Simulation summary

We ran vdW-DF on a freestanding sheet of α-GeS (2 layers thick) and found that its ionisation energy is 5.11 eV. Experimentally, GeS (orthorhombic (GeS-type, Pnma)) has an ionisation energy of 5.7 eV (photoemission).
We ran SCAN on a neutral missing Zr atom (VZr) (4-fold site) in Zr3GeO8 (#121) (24 atoms/cell) and found that its cell spin magnetic moment is 4 Bohr magnetons and its largest single-site spin moment (m_max) is 0.696 Bohr magnetons.
When YAl5N6 (#156) is calculated with PBEsol, the unit cell dimension a is 3.199 Å and the lattice constant c is 15.60 Å.
When Sr2AlTaO6 (#123) is calculated with PBE0@PBE, the calculated band gap is 3.65 eV.